| formula | symmetry | case | functional | remark | result | experiment |
|---|---|---|---|---|---|---|
| Cu2Al3 | P-3m1 | - | GGA-PBE | - | calculated VBM–CBM gap 0.00 eV | - |
| Sn2Pd | I4/mmm | - | rev-vdW-DF2 | without LO-TO splitting | highest phonon wavenumber at q = 0 (without LO–TO splitting) 122 cm-1 | - |
| SiV2MoO10 | - | two-dimensional (2D) nanosheet, uniaxial strain of +1.5% in the sheet plane, transverse to the shortest primitive vector | GGA-PBEsol | - | electron affinity χ 6.33 eV | - |
| 2H-tungsten ditelluride | - | - | GLLB-SC | - | CBM effective mass 0.43 m_e | - |
| Ga2AlAs2Sb | P3m1 | +1% uniaxial deformation along [11-20] | PBE0+D3(BJ)-ATM | - | calculated lowest direct band-gap energy E_dir 1.209 eV | - |
| Cu2PbNP | P4/mmm | at 6 GPa | WC | - | volume per atom 14.9 Å³/atom | - |
| silica | P6222 | (10-10) in-plane biaxial strain of -1.5% | HSE06@PBE | - | calculated VBM–CBM gap 7.48 eV | unstrained SiO2 (hexagonal, P3121): band gap 8.9 eV (direct) |
| InGaTiAs3 | P3m1 | - | SevenNet-0 (machine-learned potential) | - | shear modulus (VRH average) 14.06 GPa; E_VRH 38.32 GPa; second-order elastic constant C11 64.06 GPa; second-order elastic constant C12 37.49 GPa; second-order elastic constant C13 33.51 GPa; second-order elastic constant C33 82.63 GPa | - |
| TaSF2 | P4/mmm | - | GGA-PBEsol | - | lattice constant a 4.050 Å; c 4.666 Å; mass per unit volume 5.445 g/cm³; nearest-neighbor distance averaged over all atoms 2.102 Å; shortest bond length from S to its first coordination sphere 2.333 Å; distance from S to its farthest first-shell neighbor 2.333 Å | - |
| Ba2YInSe5 | Cmc21 | (001) in-plane biaxial strain of -0.5% | LDA | - | calculated VBM–CBM gap 1.09 eV | unstrained Ba2YInSe5 (Cmc21): band gap 2.31 eV (powder, diffuse reflectance) |
| TiTa | Cmmm | - | GGA-PBEsol | - | mass per unit volume 11.14 g/cm³; nearest-neighbor distance averaged over all atoms 2.802 Å; lattice constant a 3.229 Å; b-axis length 4.581 Å; c 4.611 Å; shortest Ti nearest-neighbor distance 2.802 Å | - |
| CdMnGeO4 | Imma | - | GGA-PBEsol | - | volume per atom 11.9 Å³/atom | - |
| AuAsP2Se7 | C2 | - | GGA-PBE | doubtful: it includes the strain energy of another functional's geometry | ΔH_f 0.05 eV/atom | - |
| AuIn2Sn2Sb | R3m | - | rev-vdW-DF2 | - | ΔH_f -0.01 eV/atom | - |
| ZrPb3S8 | - | two-dimensional (2D) nanosheet | GGA-PBE | - | valence band maximum below the vacuum level 6.61 eV | - |
| bcc indium | - | - | PET-OMat-S (machine-learned potential) | - | volume per atom 27.7 Å³/atom | In (I4/mmm): volume 26.02 Å³/atom (diffraction) |